DFT results

At the r2SCAN meta-GGA level, the (010) surface of Ir3Zn7 (C2/m) (7.7 Å film) shows a density of states within about 0.2 eV of the Fermi level of 0.351 states/eV per atom.
At the DFT (PBEsol) level, a (11-20) slab of Al2B2P3Sb (R3m, No. 160) (d_slab = 9.1 Å) shows an ionization energy of 5.03 eV.
As measured, CsMnBr3 (P63/mmc) has a C33 of 39.3 GPa (single crystal, 298 K, ultrasonic phase comparison). At the HSE06 hybrid DFT level, CsMnBr3 (P63/mmc, No. 194) (remark: not the ground state) shows a shear modulus (Hill average) of 3.88 GPa, a Young's modulus (Hill average) of 10.52 GPa, an elastic constant C11 of 21.08 GPa, an elastic constant C12 of 7.38 GPa, an elastic constant C13 of 4.05 GPa and an elastic constant C33 of 37.59 GPa.
At the HISS level, a (101) slab of K2MnCl4Br2 (I4/mmm, No. 139) (d_slab = 22.6 Å) shows a largest spin moment on one atom of 3.475 μB.
At the HSE03 level, a (100) slab of RbNbAsO5Cl (P4/nmm, No. 129) (d_slab = 6.7 Å) shows a theoretical band gap of 4.89 eV.
According to DFT (PBEsol), a Ga-on-Ta substitution in wolframite-type ScTaO4 (1 out of 4) has a net spin moment of the cell of 2 μB and a largest spin moment on one atom of 0.459 μB.
Experiment gives YTaN2O (alloy, Pnma) a band gap of 2.1 eV (diffuse reflectance). At the r2SCAN+rVV10 level, YTaN2O (Pmc21, No. 26) shows a theoretical smallest direct gap of 2.035 eV.
At the PET-OMat-S (machine-learned potential) level, a (0001) slab of Pt2Au (P-3m1, No. 164) (d_slab = 13.9 Å) shows a surface energy of 1.33 J/m2.
At the optPBE-vdW level, Ga4N2PAs (Cm, No. 8) shows a density of states within about 0.4 eV of the Fermi level of 0.097 states/eV per atom.
At the DFT (PBEsol) level, BaNiGe3 (Fmm2, No. 42) shows a volume of 19.7 Å³/atom.
At the HSE06 hybrid DFT level, a neutral Ge monovacancy (next to 3 Hf and 6 Mo) in HfMoGe (P31m, No. 157) (27-atom supercell, elemental reference states) (remark: doubtful: it includes the strain energy of another functional's geometry) shows a formation energy of 3.13 eV.
According to r2SCAN meta-GGA, Sr2CoCuP2 (P-6m2) has a volume of 20.3 Å³/atom.
According to r2SCAN meta-GGA, Mg3Pd (P63cm) has a density of states within about 0.4 eV of the Fermi level of 0.408 states/eV per atom.
At the HSE06 hybrid DFT level, a neutral interstitial H atom in K2MgC2O6 (R-3m, No. 166) (calculated in a cell of 33 atoms) shows a theoretical gap between filled and empty levels of 2.991 eV and a net spin moment of the cell of 1 μB.
According to HISS, the (010) surface of SrSbS2I (P21/m) (13.1 Å film) has an electron affinity of 2.87 eV.
According to DFT (PBEsol), ScNi2Sb (P63/mmc, No. 194) (remark: without LO-TO splitting) has a highest zone-center phonon frequency of 235 cm-1.